DFT results

- tetragonal ordered FeGa1.5Al2.5 [#123]: r2SCAN total magnetic moment per atom 0.00 μ_B/atom
- hexagonal ordered Ta0.25Nb0.75N [#187]: a learned potential, quasi-harmonic to first order, on a structure that the potential relaxed and DFT didn't orientationally averaged coefficient of linear thermal expansion α at 300 K from a machine-learned interatomic potential 4.1 ppm/K, linear thermal expansivity α averaged over 300–1000 K with a machine-learned force field 5.2 ppm/K, thermodynamic Grüneisen parameter at 300 K computed with a machine-learned interatomic potential 1.48, thermal pressure coefficient αK_T at 300 K (MLIP) 4.14 MPa/K, lattice thermal expansion coefficient (1/a)(da/dT) at 300 K with an ML potential 4.3 ppm/K, linear thermal expansivity parallel to b at T = 300 K (machine-learned force field) 4.3 ppm/K
- orthorhombic Cr3Ni3Pd [#63]: r2SCAN volumetric mass density 8.46 g/cm³, ΔE vs. competing phases 34 meV atom⁻¹, atomization energy per atom 4.08 eV per atom, D(EF) 0.78 per eV per atom
- tetragonal Ag2ZnGeTe4 [#121]: r²SCAN+rVV10 formation energy per atom -0.15 eV per atom
- MgBeO2 [Pca21]: r2SCAN volumetric mass density 3.28 g/cm³, ΔE vs. competing phases 47 meV atom⁻¹, atomization energy per atom 5.73 eV per atom
- monoclinic ZrNbO4 [#12]: HSE06 theoretical direct gap Eg^dir 1.69 eV, theoretical band gap including spin-orbit coupling 1.39 eV
- orthorhombic CuAl2O4 [#74]: r²SCAN+U volumetric mass density 4.59 g/cm³, ΔE vs. competing phases 62 meV atom⁻¹ [measured: CuAl2O4 (spinel, Fd-3m): density = 4.6 g/cm³ (X-ray density)]
- Co3RhSi2 [R-3m]: r2SCAN (remark: the magnetic order is undecided) total magnetic moment per atom 0.60 μ_B/atom
- CuGaO2 [Pna21], (320) surface: r²SCAN+U+rVV10 (remark: may be polar) specific surface energy 1.27 J m⁻²
- orthorhombic Rb3SmSb2 [#72], spin-paired calculation: r²SCAN+rVV10 volumetric mass density 3.91 g/cm³
- hexagonal CsCoBr3 [#194]: HSE06 theoretical band gap Eg 2.61 eV
- cubic SrO2 [#205]: r2SCAN average volume per atom 15.9 Å³/atom [measured: SrO2 (I4/mmm): volume = 13.76 Å³/atom (diffraction)]